{"compound": "silver tetrathioarsenate", "space_group": "Pmn2_1", "method": "an optimally tuned hybrid with spin-orbit coupling", "calculated band-gap energy [eV]": 1.86}
{"compound": "weberite-type TaY3O7", "space_group": "C222_1", "method": "DD-RSH-CAM with spin-orbit coupling", "calculated band-gap energy [eV]": 6.46}
{"compound": "Cr2MgSe4", "space_group": "Fd-3m", "method": "DFT (r2SCAN)", "calculated band-gap energy [eV]": 1.17}
{"compound": "Tm6Ba4O13", "space_group": "Iba2", "method": "DD-r2SCANH", "remark": "4f levels left out", "calculated band-gap energy [eV]": 5.13}
{"compound": "Ag3P11", "space_group": "Cm", "method": "hybrid DFT (HSE06)", "calculated band-gap energy [eV]": 1.44}
{"compound": "caesium perbromate", "space_group": "I4_1/amd", "method": "hybrid DFT (HSE06)", "calculated band-gap energy [eV]": 5.61}
{"compound": "SnAg2Te2Se", "space_group": "Cmc2_1", "method": "hybrid DFT (HSE06)", "calculated band-gap energy [eV]": 0.53}
{"compound": "MnCaF6", "space_group": "R-3", "method": "hybrid DFT (HSE06)", "calculated band-gap energy [eV]": 5.58}
{"compound": "6H-carborundum", "method": "hybrid DFT (HSE06)", "calculated band-gap energy [eV]": 2.91, "expt.": "band gap = 2.9 eV (6H, 298 K)"}
{"compound": "Rb2AgRhCl6", "space_group": "P-3m1", "method": "hybrid DFT (HSE06)", "calculated band-gap energy [eV]": 2.77}
{"compound": "Y2ReAl3", "space_group": "R-3m", "method": "DFT (r2SCAN)", "calculated band-gap energy [eV]": 0.00}
{"compound": "ytterbium(II) hydride", "space_group": "Pnma", "method": "hybrid DFT (HSE06)", "calculated band-gap energy [eV]": 1.83}
{"compound": "GdAgTe2", "space_group": "P-421m", "method": "hybrid DFT (HSE06)", "calculated band-gap energy [eV]": 1.55}
{"compound": "Ga2GeS", "space_group": "I-42d", "method": "hybrid DFT (HSE06)", "calculated band-gap energy [eV]": 1.57}
{"compound": "GaSr2", "space_group": "C2/m", "method": "optB86b-vdW", "calculated band-gap energy [eV]": 0.00}
{"compound": "GaLa3Te2", "space_group": "C2/m", "method": "hybrid DFT (HSE06)", "calculated band-gap energy [eV]": 0.00}
{"compound": "Bi2O5S", "space_group": "P1", "method": "DFT (r2SCAN)", "calculated band-gap energy [eV]": 2.52}
{"compound": "Mg2ZnO3", "space_group": "P-3m1", "method": "hybrid DFT (HSE06)", "calculated band-gap energy [eV]": 4.85}
{"compound": "Sr3Nb2O8", "space_group": "R-3m", "method": "an optimally tuned hybrid with spin-orbit coupling", "calculated band-gap energy [eV]": 6.78}
{"compound": "SnTiSc", "space_group": "P4/nmm", "method": "r2SCAN+rVV10", "calculated band-gap energy [eV]": 0.00}
{"compound": "scheelite-type KTcO4", "space_group": "I41/a", "method": "G0W0 with spin-orbit coupling", "calculated band-gap energy [eV]": 6.36}
{"compound": "gallium monosulfide", "space_group": "R3m", "method": "G0W0 with spin-orbit coupling", "calculated band-gap energy [eV]": 2.55, "expt.": "GaS (3-layer polytype, R3m): band gap = 2.53 eV (nanostructure, optical)"}
{"compound": "Hf4CaO9", "space_group": "C2/m", "method": "hybrid DFT (HSE06)", "calculated band-gap energy [eV]": 3.36}
{"compound": "alpha-gallium germanium telluride", "method": "DD-r2SCANH with spin-orbit coupling", "calculated band-gap energy [eV]": 0.86}